PBE gives Sc₄ZrAlSi₄ (space group Amm2) an average volume per atom of 18.6 A^3/atom.

r²SCAN+rVV10 gives KMnBi (space group P4/nmm) an average volume per atom of 30.6 A^3/atom.

rev-vdW-DF2 predicts that GeBr4 (space group I-43m) has an average volume per atom of 39.9 A^3/atom. As measured, GeBr4 (P21/c) has a volume of 34.68 Å³/atom (93 K, diffraction).

HSEsol predicts that KSb (space group C222₁) has an average volume per atom of 39.2 A^3/atom. Experiment gives KSb (P21/c) a volume of 37.39 Å³/atom (diffraction).

r²SCAN+rVV10 gives ZrTaTe (space group P4/nmm) (nonmagnetic calculation) an average volume per atom of 23.2 A^3/atom.

PBE predicts that TiNiP (space group Pnma) has an average volume per atom of 12.5 A^3/atom.

r²SCAN+rVV10 predicts that VI₃ (space group P6₃/mcm) has an average volume per atom of 35.1 A^3/atom.

PBE predicts that BeSiN₂ (space group P2₁/m) has an average volume per atom of 8.8 A^3/atom. When BeSiN2 (Pna21) is measured, the volume is 8.36 Å³/atom (diffraction).

r2SCAN gives Ca₃La₂Si₁₀ (space group R-3m) an average volume per atom of 22.9 A^3/atom.

r2SCAN predicts that double perovskite Ba₂MgWO₆ (space group Fm-3m) has an average volume per atom of 13.3 A^3/atom. Experiment gives Ba2MgWO6 (Fm-3m) a volume of 13.32 Å³/atom (diffraction).

r²SCAN+U gives CoSn(BO₃)₂ (space group R-3) an average volume per atom of 9.7 A^3/atom.

PBE predicts that Gd₂ZnIn (space group Fm-3m) has an average volume per atom of 25.8 A^3/atom.

r2SCAN gives HfSn (space group P213) an average volume per atom of 22.4 A^3/atom. Measurements on it find a volume of 21.88 Å³/atom (diffraction).

PBE predicts that Ir2Si (space group Fm-3m) has an average volume per atom of 15.0 A^3/atom.

PBE gives TlBe₂I₅ (space group P31m) an average volume per atom of 40.6 A^3/atom.

r2SCAN predicts that LiPb₂O₂Br (space group Pmmn) has an average volume per atom of 22.4 A^3/atom.